Calculated properties

Q: What does r²SCAN give for MgTiRu$_{2}$ (P4/mmm, No. 123)?
A: The volume is 14.7 Å³/atom.

Q: What does r²SCAN give for Zr4RuCu (Cmmm) (+1% biaxial strain in the (100) plane, other dimensions held)?
A: The mean NN distance is 2.843 Å, the shortest Zr–neighbor distance in the first coordination shell is 2.840 Å and the maximum first-shell Zr–neighbour separation r$_{max}$ is 3.318 Å.

Q: What does HSE03 give for HfTiZn$_{4}$ (Pmmm, No. 47)?
A: The volume is 16.2 Å³/atom.

Task: estimate the r²SCAN result for Ta2NbMoC3 (R3m).
Answer: lattice constant a 3.100 Å, lattice parameter c 30.46 Å, ρ 11.53 g/cm^3 and mean NN distance 2.184 Å

Q: What does MACE-MPA-0 (machine-learned potential) give for WNbRuCu (P2/m, No. 10)?
A: The volume is 15.0 Å³/atom.

Task: estimate the r²SCAN result for Ni3PtN (Pm-3m) (remark: doubtful; without LO-TO splitting).
Answer: highest Γ-point phonon frequency 399 cm⁻¹

Task: estimate the HSE06 result for PbGe$_{2}$Si$_{5}$ (P3m1, No. 156).
Answer: second-order elastic constant C$_{33}$ 159.4 GPa, second-order elastic constant C$_{44}$ 38.16 GPa, Poisson's ratio (Hill) 0.260, longitudinal sound speed in the polycrystalline material 5.444 km s⁻¹, transverse acoustic velocity v$_{T}$ in polycrystalline form 3.099 km s⁻¹ and Debye temperature from elastic constants 361.9 K

Task: estimate the HSE06 result for ZrTiGe$_{2}$O$_{8}$ (C222, No. 21).
Answer: calculated bandgap 4.43 eV

Q: What does PBEsol give for InPO$_{4}$ (Cmmm, No. 65)?
A: The volume is 10.0 Å³/atom.
Measurements on InPO4 (Cmcm) find a volume of 11.75 Å³/atom (diffraction).

Task: estimate the PBEsol result for WMoRu2 (Pmmm).
Answer: formation energy from the elements 0.06 eV/atom

Task: estimate the PBEsol result for W$_{2}$IrNi (Pmm2, No. 25).
Answer: volume 13.9 Å³/atom

Task: estimate the PBEsol result for YPt$_{3}$P (P4mm, No. 99).
Answer: mean density of states in a window of roughly ±0.4 eV centred on E$_{F}$ 0.471 states/eV per atom